compound  space group  case  experiment  functional  remark  highest optical phonon frequency at Γ [cm⁻¹]
cubic perovskite magnesium titanium trioxide  -  -  MgTiO3 (R-3): highest zone-centre phonon = 714 cm⁻¹ (powder, 293 K, Raman spectroscopy)  rigid-ion Morse (force field)  without LO-TO splitting  788
BaPd2  Fd-3m  on the lattice of CaPd2  -  GGA-PBEsol  without LO-TO splitting  267
L12-ordered CrPt$_3$  -  -  -  DFT-LDA  without LO-TO splitting  208
LiCuIn$_2$Se$_4$  I$\bar{4}$, No. 82  -  -  DFT-LDA  without LO-TO splitting  404
ordered Cd$_{0.5}$Mg$_{0.5}$Te  P3m1, No. 156  -  -  GGA-PBEsol  without LO-TO splitting  245
SrTl  Pm$\bar{3}$m, No. 221  -  -  PBE+D3  without LO-TO splitting  85
In2Al2AsSb3  R3m  -  -  GGA-PBE  without LO-TO splitting  333
ScGa5N6  Cm  -  -  PET-OMAD-S (machine-learned potential)  without LO-TO splitting  690
Ge2SiN4  Cc  -  -  r²SCAN  without LO-TO splitting  906
MoNbN$_2$  P4/mmm, No. 123  -  -  GGA-PBEsol  without LO-TO splitting  465
moly disulfide  -  2D slab, -1.6% biaxial strain in its plane  -  REBO (force field)  without LO-TO splitting  505
Y$_2$TlP$_3$  P$\bar{6}$m2, No. 187  -  -  PET-OMAD-S (machine-learned potential)  without LO-TO splitting  275
SnSi$_{11}$  P3m1, No. 156  -  -  SevenNet-l3i5 (machine-learned potential)  without LO-TO splitting  424
ThGa$_2$  P6/mmm, No. 191  +1.5% biaxial strain in the (0001) plane  -  GGA-PBEsol  without LO-TO splitting  248
Li3Os3PdO8  R-3m  -  -  PET-OMat-S (machine-learned potential)  without LO-TO splitting  505
ZnPbPAs  P3m1, No. 156  -  -  DFT-LDA  without LO-TO splitting  300
rock-salt AgCl  Fm-3m  +3% uniaxial strain along [001], other dimensions held  unstrained AgCl (Fm-3m): highest zone-centre phonon = 105 cm⁻¹ (290 K, far-infrared reflection)  r²SCAN  without LO-TO splitting  115
ordered CuGa$_{0.5}$Al$_{0.5}$O$_2$  P$\bar{3}$m1, No. 164  +2.4% biaxial strain in the (10-10) plane  -  MACE-MPA-0 (machine-learned potential)  without LO-TO splitting  672
alpha-tungsten hemicarbide  P$\bar{3}$m1, No. 164  -  -  MACE-MPA-0 (machine-learned potential)  without LO-TO splitting  484
Ti$_3$FeSi$_4$  R3, No. 146  -  -  PET-OMat-S (machine-learned potential)  without LO-TO splitting  449
Ca$_3$SbPO$_8$  R3m, No. 160  -  -  SevenNet-0 (machine-learned potential)  without LO-TO splitting  960
B$_3$N$_2$P  Cm, No. 8  -  -  GFN1-xTB (tight binding)  without LO-TO splitting  1027
AlGa$_2$N$_3$  Imm2, No. 44  +1.5% biaxial strain in the (001) plane, other dimensions held  -  GGA-PBEsol  without LO-TO splitting  667
ordered Sn$_{0.25}$Si$_{0.75}$O$_2$  C2, No. 5  -  -  GGA-PBEsol  without LO-TO splitting  1161